Computed values

Formula; Symmetry; Theory; Result; lab value
YPd2Ga2; P4/nmm; r2SCAN; calculated band gap 0.00 eV; -
CaAgP; Pnma; r2SCAN; average volume per atom 20.0 Å^3/atom; CaAgP (P-62m): volume 19.93 Å³/atom (diffraction)